## Au1 Ni3 Sn2 (P6_3/mmc), -0.75% (0001) biaxial strain
MACE-MPA-0 (machine-learned potential) results
mean atomic volume: 16.8 A^3/atom

## Ti5Ru6 (Immm), -2% biaxial strain in the (100) plane
PET-OMAD-S (machine-learned potential) results
mean atomic volume: 14.4 A^3/atom

## Fe7 Pd2 (P-3m1)
LDA results
mean atomic volume: 11.8 A^3/atom

## Y3ScO6 (R-3), at 8 GPa
r²SCAN results
mean atomic volume: 13.5 A^3/atom

## Hf1 Nb3 O8 (R-3m), -1% (0001) biaxial strain
GGA-PBEsol results
mean atomic volume: 10.2 A^3/atom

## Ir2 Sc4 Zn1 (R-3m)
BEEF-vdW results
mean atomic volume: 19.4 A^3/atom

## gamma-InSe (R3m)
r²SCAN+D3(BJ) results
mean atomic volume: 29.6 A^3/atom

## C7H8Cl2O4 (C2), at 4 GPa
r²SCAN+D3(BJ)-ATM results
mean atomic volume: 9.3 A^3/atom
expt.: C7H8Cl2O4 (C2) at ambient pressure: volume 11.42 Å³/atom (100 K, diffraction)

## Hf2Zr2CrN5 (Immm), no spin
GGA-PBEsol results
mean atomic volume: 11.0 A^3/atom

## Ir2 Ti1 (Pnma)
PET-MAD-S 1.6 (machine-learned potential) results
mean atomic volume: 14.6 A^3/atom

## Ir1 Mn1 (P4/mmm), +1.5% (001) biaxial strain
BEEF-vdW results
mean atomic volume: 13.7 A^3/atom
expt.: unstrained Ir1 Mn1 (P4/mmm): volume 13.53 Å³/atom (diffraction)

## tetragonal PbTiO3 (P4mm)
GGA-PBEsol results
remark: doubtful: it relaxed to a cell whose proportions differ from the given one's by over 8%
mean atomic volume: 12.7 A^3/atom
expt.: volume 12.66 Å³/atom (90 K, diffraction)

## Fe2 V3 (C2/m)
GGA-PBEsol results
mean atomic volume: 11.6 A^3/atom

## Fe3 Pd5 (P4/mmm)
MEAM (force field) results
mean atomic volume: 13.9 A^3/atom

## Li1 Ta1 Te2 (P6_3/mmc)
WC results
mean atomic volume: 22.1 A^3/atom

## ordered Ba0.5Sr0.5Cl2 (P4/mmm), +2.4% (110) biaxial strain
LDA results
mean atomic volume: 28.6 A^3/atom